How well do first-principles methods describe C9H10Br3NO (P-1)?

### Volume
| source | value | notes |
|---|---|---|
| r2SCAN+rVV10 | 10.81 Å³/atom | calculated |
| experiment | 11.17 Å³/atom | 150 K, diffraction |